Calculated properties

Fe2CoNiB4 (space group Pm) (1 + 1 superlattice) was studied in GGA-PBE, where its magnetic moment equals 0.2 μB/atom.

Within revPBE, intermetallic WMoCo6 (space group P-6m2, No. 187) is found to have a magnetic moment of 0.2 μB/atom.

NiAs-type CrTe was studied in GGA-PBE, where its magnetic moment equals 1.7 μB/atom. When it is measured, the saturation moment per atom is 1.2 μB (extrapolated to 0 K).

intermetallic FeCoNi (space group P3m1, No. 156) was studied in GGA-PBE, where its magnetic moment equals 1.6 μB/atom. Experimentally, Fe0.3333Co0.3333Ni0.3333 (alloy, Fm-3m) has a saturation moment per atom of 1.7 μB (5 K, SQUID magnetometry).

TaTiCo4Al2 (space group P4/mmm) (1 + 1 superlattice) was studied in r²SCAN (remark: doubtful), where its magnetic moment equals 0.4 μB/atom.

Within DFT-LDA, MoVTeSSe2 (space group P3m1, No. 156) (1:1 superlattice) is found to have a magnetic moment of 0.1 μB/atom.

Within PW91, intermetallic Fe2Pt4CuNi (space group Pmma, No. 51) (2:2 superlattice) is found to have a magnetic moment of 1.1 μB/atom.

An atomically thin sheet of cobalt oxide CoO2 (parallel bilayer, O-on-O stacking) was studied in r2SCAN+rVV10, where its magnetic moment equals 0.3 μB/atom.